Calculated properties

* orthorhombic GeO8Si2Sn (Cmmm, #65): r2SCAN formation energy from the elements -2.30 eV/atom
* Sc2TiO (Cmmm), on the lattice of Sc2ZrO: r2SCAN+rVV10 N(E) within ~0.2 eV of EF 0.842 states/eV per atom, mean magnitude of the group velocity on the Fermi surface 2.802 10⁵ m/s
* monoclinic I6LuSb (C2, #5): TM me* 1.08 m₀
* cubic Sc2Se4Sr (Fd-3m, #227): r2SCAN (remark: doubtful) reciprocal of the direction-averaged inverse hole effective mass 1.133 m₀
* AlB4Sb5 (R3m): LDA mean atomic volume 19.7 Å³ per atom
* hexagonal Ga2GeRb2Si (P-6m2, #187), +3% biaxial strain in the (0001) plane: LDA strain energy Es 18.62 meV atom⁻¹, mean in-plane stress (negative in compression) 3.107 GPa
* cubic LuO2ScYb6 (Fm-3m, #225): rMS-RPBEl formation energy from the elements -0.97 eV/atom
* trigonal O6PdPtSr2 (P312, #149): r2SCAN+D3(BJ) formation energy from the elements -1.68 eV/atom
* orthorhombic Pt3Rh (Pmmm, #47): SCAN+rVV10 formation energy from the elements -0.04 eV/atom
* tetragonal AsAuCu2Se4 (I-42m, #121): TM formation energy from the elements 0.05 eV/atom
* rhombohedral Au2PdZn2 (R-3m, #166), at 1.5 GPa: PBEsol calculated VBM–CBM gap 0.00 eV
* geikielite (MgTiO3) (R-3): BEEF-vdW calculated minimum direct band gap 3.541 eV; vs expt.: band gap = 3.7 eV (298 K)
* tetragonal CaCd2GeSi (I4mm, #107): PBEsol N(E) within ~0.2 eV of EF 0.397 states/eV per atom, unscreened plasma energy averaged over polarisation directions 4.984 eV, Drude plasma frequency for light polarized in the basal plane 4.287 eV, ωp ∥ c 6.144 eV, mean ρ0 × λ over crystal directions 14.99 10⁻¹⁶ Ω m², ρλ figure of merit for basal-plane transport 21.33 10⁻¹⁶ Ω m²
* cubic Ca5Mg3Si4 (P-43m, #215): LDA mean atomic volume 25.3 Å³ per atom
* Ca2PtSe (P4/mmm): HSE06 calculated VBM–CBM gap 1.57 eV
* gamma-CuBr (F-43m): r2SCAN mean atomic volume 22.6 Å³ per atom; vs expt.: volume = 23.03 Å³/atom (diffraction)